Simulation summary

* tetragonal HfIrPd2 (#123): DFT (r2SCAN) volume 15.6 Å3/atom
* Ca3Zn4 (Immm): DFT (r2SCAN) calculated energy band gap 0.00 eV
* orthorhombic Mg2TiRh2 (#65): DFT (r2SCAN) bare intraband plasma frequency ħω_p 3.63 eV, minimum unscreened plasma energy over polarizations 2.64 eV, lowest volume plasmon energy E_p 9.91 eV, −ε_1/ε_2 at 633 nm 0.05, solar-weighted absorptance of an optically thick sample 41 %, VLT (10 nm film) 25 %
* monoclinic C12H12CuN10O2 (#14): r²SCAN+rVV10 N_V (300 K) 6.9e+20 cm^-3, valence-band separation E_v1 − E_v2 within the VBM spin channel 0.00 eV, energy offset to the valence-band maximum of the other spin channel 0.29 eV
* orthorhombic nickel diselenide: DFT (r2SCAN) valence-band separation E_v1 − E_v2 within the VBM spin channel 0.00 eV
* tetragonal ZrMnPt6 (#123): DFT (r2SCAN) volume 15.6 Å3/atom
* monoclinic Ti5Pd5Cu2 (#12): DFT (r2SCAN) average net Bader charge per Ti atom 1.17 e, average net Bader charge per Pd atom -1.03 e, average net Bader charge per Cu atom -0.35 e
* orthorhombic La3Pt2Ge3 (#63): DFT (r2SCAN) lanthanum 5d density of states at the Fermi energy per eV per lanthanum atom 0.27, lanthanum 4f density of states at the Fermi energy per eV per lanthanum atom 0.052, platinum 5d density of states at the Fermi energy per eV per platinum atom 0.17, germanium 4s density of states at the Fermi energy per eV per germanium atom 0.008, germanium 4p density of states at the Fermi energy per eV per germanium atom 0.29
* tetragonal Hf2Ir2Au (#127): DFT (r2SCAN) Hf–Ir nearest-neighbor distance 2.68 Å, Ir–Au nearest-neighbor distance 2.95 Å
* orthorhombic niobium oxytrifluoride (#63): r²SCAN+rVV10 bulk elastic modulus 72 GPa
* tetragonal Sr4Bi2O (#107): r²SCAN+rVV10 shifted to the HSE06 gap n_o(589 nm) 3.53, refractive index n in the crystallographic c direction at λ = 589 nm 3.44
* orthorhombic YHfPt (#62): DFT (r2SCAN) ε_2 at 0.5 eV excluding the intraband (Drude) term 51, ε_2 at 0.75 eV excluding the intraband (Drude) term 29, ε_2 at 1 eV excluding the intraband (Drude) term 24, ε_2 at 1.25 eV excluding the intraband (Drude) term 19, ε_2 at 1.5 eV excluding the intraband (Drude) term 19, ε_2 at 2 eV excluding the intraband (Drude) term 17
* trigonal BaPdNpO6 (#163): DFT (r2SCAN) energy above the hull (EAH) 64 meV atom⁻¹, cohesive energy 5.34 eV per atom, calculated density 6.55 g/cm3, formation enthalpy with spin-orbit coupling -2.313 eV per atom
* tetragonal Sc2MgRh4Al (#123): DFT (r2SCAN) reflectivity at 450 nm 41 %, reflectivity at 550 nm 43 %, reflectivity at 633 nm 61 %, reflectivity at 650 nm 62 %
* monoclinic SrSc2F8 (#12): r²SCAN + SOC magnitude of the valence-band spin splitting 0.00 meV, valence-band spin-splitting coefficient α 0.00 eV Å, conduction-band spin splitting 0.00 meV, CB spin-splitting coefficient α 0.00 eV Å
* orthorhombic EuCuIn4 (#63): DFT (r2SCAN) volume 23.5 Å3/atom; vs expt.: volume 23.38 Å³/atom (diffraction)
* Fr2Cu2F7 (C2/m): DFT (r2SCAN) N_V (300 K) 6.5e+20 cm^-3, valence-band separation E_v1 − E_v2 within the VBM spin channel 0.12 eV, energy offset to the valence-band maximum of the other spin channel 0.01 eV
* trigonal Sr3Al2PuO9 (#164): DFT (r2SCAN) DOS effective mass m_d* of the conduction band 9.9 m₀, conduction band effective density of states N_c at 300 K 7.8e+20 cm^-3, CB1–CB2 separation within the CBM spin channel 0.01 eV, hole effective mass m_h* 3.7 m₀, hole density-of-states effective mass 3.0 m₀, N_V (300 K) 1.3e+20 cm^-3
* hexagonal YZnAl (#187): DFT (r2SCAN) reflectance dip wavelength 480 nm, R_min at the reflectivity dip 34 %
* cubic Y4Te3 (#220): r²SCAN+rVV10 reflectivity at 450 nm 41 %, reflectivity at 550 nm 50 %, reflectivity at 633 nm 54 %, reflectivity at 650 nm 54 %
* hexagonal Sr3PdIn3Sn2 (#189): DFT (r2SCAN) strontium 4d density of states at the Fermi energy per eV per strontium atom 0.31, palladium 4d density of states at the Fermi energy per eV per palladium atom 0.16, indium 5s density of states at the Fermi energy per eV per indium atom 0.10, indium 5p density of states at the Fermi energy per eV per indium atom 0.36, tin 5s density of states at the Fermi energy per eV per tin atom 0.023, tin 5p density of states at the Fermi energy per eV per tin atom 0.40
* RbKGeSe2S (C2/m): r²SCAN+rVV10 Ge–S nearest-neighbor distance 2.16 Å, Ge–Se nearest-neighbor distance 2.29 Å, K–S nearest-neighbor distance 3.12 Å, Rb–S nearest-neighbor distance 3.34 Å
* trigonal Y3Ga5TiO14 (#150): r²SCAN shifted to the HSE06 gap direct absorption onset at α = 1 μm⁻¹ 4.96 eV, calculated optical absorption onset relative to E_g 0.00 eV, direct absorption onset at α = 10 μm⁻¹ 5.40 eV, direct contribution to the absorption coefficient at 589 nm 0.00 per μm, photovoltaic efficiency limit of a 0.5 μm film from direct optical transitions 0.0 %
* orthorhombic K5OBr2Cl (#71): r²SCAN+rVV10 n(Cl 3p) per atom summed over filled states 5.8, occupied Cl 3p band center relative to the valence band maximum -4.11 eV